Computed values

Task: estimate the HSE06@PBE result for a (010)-oriented surface of orthorhombic Mg₃Se₂S in Cmc2₁ (film 7.2 angstroms in thickness).
Answer: ionization energy 6.98 eV

Task: estimate the DFT (LDA) result for a 2D form of monoclinic W₂MoS₆ in Cm (thickness 1 layer).
Answer: ionization energy 6.04 eV

Task: estimate the DFT (PBEsol) result for Si substituting for B in a sheet of BN (1 in 16).
Answer: ionization energy 4.52 eV

Q: What does DFT (LDA) give for a 2D form of trigonal PtS₂ (platinum(IV) sulfide) in P-3m1 (thickness 1 layer)?
A: The ionization energy is 6.56 eV.

Task: estimate the DFT (PBEsol) result for a (010)-oriented surface of monoclinic LaY₃O₆ in Cm (film 3.7 angstroms in thickness).
Answer: ionization energy 4.67 eV

Task: estimate the DFT (PBEsol) result for a (001)-oriented surface of rock-salt silver(I) chloride (film 16.6 angstroms in thickness).
Answer: ionization energy 5.51 eV
As measured, AgCl (Fm-3m) has an ionisation energy of 6 eV (photoemission threshold).

Q: What does DFT (PBE) give for a (010)-oriented surface of orthorhombic Nb₂O₅ (niobia) in Pmmn (film 19.3 angstroms in thickness)?
A: The ionization energy is 5.75 eV.
Experiment gives Nb2O5 (phase not stated) an ionisation energy of 7.79 eV.

Task: estimate the DFT (LDA) result for a (11-20)-oriented surface of rhombohedral PbCdSeTe in R3m (film 8.5 angstroms in thickness).
Answer: ionization energy 4.92 eV

Q: What does rev-vdW-DF2 give for a 2D form of rhombohedral GeSb₂Te₄ (GST-124) in R3m (thickness 1 layer) (remark: doubtful)?
A: The ionization energy is 5.32 eV.

Q: What does DFT (PBEsol) give for a (110)-oriented surface of tetragonal MgCrO₄ (magnesium chromate(VI)) in I4₁/amd (film 7.0 angstroms in thickness) (remark: doubtful)?
A: The ionization energy is 7.60 eV.

Task: estimate the LAK result for a (100)-oriented surface of orthorhombic Ag₃PS₄ (silver tetrathiophosphate) in Pmn2₁ (film 7.5 angstroms in thickness).
Answer: ionization energy 5.98 eV

Q: What does DFT (r2SCAN) give for a 2D form of tetragonal stannous oxide (2-layer stack)?
A: The ionization energy is 4.70 eV.
Experimentally, SnO (P4/nmm) has an ionisation energy of 4.65 eV (film, p-type, measured in air, photoelectron spectroscopy in air).

Q: What does PBEsol+D3 give for a (110)-oriented surface of zinc-blende aluminium arsenide in F-43m (film 4.1 angstroms in thickness)?
A: The ionization energy is 5.53 eV.
In the lab, AlAs (F-43m) shows an ionisation energy of 6 eV.

Q: What does DFT (PBEsol) give for a neutral Se vacancy in a sheet of GeSe (36-atom cell)?
A: The ionization energy is 4.54 eV.

Q: What does DFT (PBEsol) give for the (100) surface of Cd3SeTe2 in Imm2 (9.0 Å film)?
A: The ionization energy is 5.41 eV.

Task: estimate the hybrid DFT (HSE06) result for a sheet of WMoS3Se (remark: doubtful).
Answer: ionization energy 6.26 eV

Task: estimate the optB88-vdW result for a (001)-oriented surface of wolframite indium orthotantalate (film 5.2 angstroms in thickness).
Answer: ionization energy 6.90 eV

Q: What does optB88-vdW give for a 2D form of rhombohedral GeSb₂SeTe₃ in R3m (thickness 1 layer) (remark: doubtful)?
A: The ionization energy is 5.48 eV.

Task: estimate the DFT (r2SCAN) result for the (10-10) surface of 4H-ZnS in P63mc (10.0 Å film).
Answer: ionization energy 6.09 eV
In the lab, ZnS (phase not stated) shows an ionisation energy of 7.5 eV (photothreshold).

Task: estimate the DFT (PBE) result for a 2D form of InSb₃SeS₂Te₃ (remark: doubtful).
Answer: ionization energy 5.45 eV

Task: estimate the HSE06@PBE result for a 2D form of trigonal HfSSe in P3m1 (2-layer stack).
Answer: ionization energy 6.13 eV

Q: What does rev-vdW-DF2 give for a 2D form of monoclinic TlGeF₃ in P2₁/m (thickness 1 layer)?
A: The ionization energy is 6.46 eV.

Q: What does HSE06@PBE give for a (11-20)-oriented surface of rhombohedral ordered Cd₀.₅Zn₀.₅Se in R3m (film 6.3 angstroms in thickness)?
A: The ionization energy is 6.30 eV.

Q: What does HSE06@PBE give for a (001)-oriented surface of m-hafnium dioxide (film 10.4 angstroms in thickness)?
A: The ionization energy is 8.33 eV.

Q: What does DFT (LDA) give for a 2D form of monoclinic BiSbSeTe₂ in Pm (2-layer stack) (remark: doubtful)?
A: The ionization energy is 5.07 eV.

Q: What does MS2 give for a (110)-oriented surface of 3C-carborundum (6.2 Å thick hydrogen-passivated film)?
A: The ionization energy is 5.40 eV.

Task: estimate the DFT (PBEsol) result for a (100)-oriented surface of monoclinic ordered Ge₀.₂₅Si₀.₇₅ in C2/m (18.9 Å thick hydrogen-passivated film).
Answer: ionization energy 4.56 eV

Task: estimate the DFT (LDA) result for a 2D form of orthorhombic germanium(II) sulfide (2-layer stack).
Answer: ionization energy 5.14 eV
As measured, GeS (orthorhombic (GeS-type, Pnma)) has an ionisation energy of 5.7 eV (photoemission).

Q: What does DFT (PBE) give for a (11-20)-oriented surface of wurtzite zinc telluride in P6₃mc (film 10.7 angstroms in thickness)?
A: The ionization energy is 5.24 eV.
In the lab, ZnTe (phase not stated) shows an ionisation energy of 5.76 eV (photothreshold).

Task: estimate the rev-vdW-DF2 result for a 2D form of orthorhombic ordered Sn₀.₅Ge₀.₅Se in Pmc2₁ (2-layer stack) (remark: doubtful).
Answer: ionization energy 4.92 eV

Q: What does DFT (PBE) give for a 2D form of In₃AlGa₂S₆ (remark: doubtful)?
A: The ionization energy is 6.50 eV.

Task: estimate the DFT (LDA) result for a 2D form of monoclinic SnGeSeTe in P2₁/m (4-layer stack).
Answer: ionization energy 4.90 eV